When GaAl₂N₃ (P3̄m1) is calculated with GW (G0W0 from PBE), the calculated smallest direct gap is 5.478 eV. Experiment gives GaAl2N3 (alloy, P63mc) a band gap of 4.87 eV (film, optical transmittance and reflectance). We ran WC on RuMo (P3̄m1) (keeping the RuIr lattice) and found that its mean density of states in a window of roughly ±0.2 eV centred on E_F is 0.876 states/eV per atom and its mean Fermi velocity ⟨v_F⟩ is 4.568 10⁵ m/s.